When copper antimony ditelluride (#166) is calculated with DFT-PBE, the formation energy is -0.01 eV/atom.

When trigonal Te (P3121) (+1% biaxial strain in the (0001) plane) is calculated with DFT-PBE (remark: without LO-TO splitting), the highest phonon wavenumber at q = 0 (without LO–TO splitting) is 131 1/cm. As measured, unstrained Te (crystalline tellurium (helical chains), P3121) has a highest zone-centre phonon of 144 cm⁻¹ (Raman spectroscopy).

We ran DFT (r2SCAN) on PdIrFe2 (#123) (ε_biax = +0.8% in the (001) plane) (remark: doubtful: the average over energy may be far from the value at the Fermi level itself, and can even change the other way) and found that its density of states within about 0.4 eV of the Fermi energy is 0.556 states/eV per atom.

When Mn2FeCo (Pmm2) (-2% uniaxial strain along [001]) is calculated with DFT-PBEsol (remark: doubtful), the average volume per atom is 9.9 Å³/atom.

When YLu2F9 (P-3m1) is calculated with DFT-PBEsol, the formation energy is -4.03 eV/atom.

We ran DFT-PBE on NaGe2N3 (Cmc21) (-2.25% uniaxial strain along [010], other dimensions held) and found that its mean distance to the closest neighbouring atom is 1.917 angstrom, its d_min(Ge–first shell) is 1.808 angstrom and its d_max from Ge to its first coordination shell is 1.888 angstrom.

We ran DFT-PBEsol on cubic calcium ruthenium trioxide (#221) (at p = 2.5 GPa) and found that its average volume per atom is 11.4 Å³/atom. Experiment gives CaRuO3 (Pnma) at ambient pressure a volume of 11.29 Å³/atom (diffraction).

When Mo2W2SeTe7 (#6) (ε_[010] = -1.5%, uniaxial) is calculated with rev-vdW-DF2, the computed energy band gap is 0.75 eV.

When Laves phase Bi2K (ε_biax = +3.6% in the (001) plane) is calculated with DFT-PBEsol (remark: doubtful: the k-mesh, or the interpolation on it, may be too coarse), the average volume per atom is 35.9 Å³/atom.

When Ca2H2ClBr (P4mm) is calculated with r²SCAN+D3(BJ) (remark: without LO-TO splitting), the highest phonon wavenumber at q = 0 (without LO–TO splitting) is 1055 1/cm.

We ran PET-OMAD-S (machine-learned potential) on NbTiN2 (#187) (remark: without LO-TO splitting) and found that its highest phonon wavenumber at q = 0 (without LO–TO splitting) is 685 1/cm.

We ran DFT-PBEsol on alpha-manganese(II) telluride (↑↓↑↓ spin stacking of (0001) planes) and found that its computed energy band gap is 0.00 eV. As measured, MnTe (hexagonal, P63/mmc) has an optical gap of 1.25 eV (300 K, optical absorption and reflection).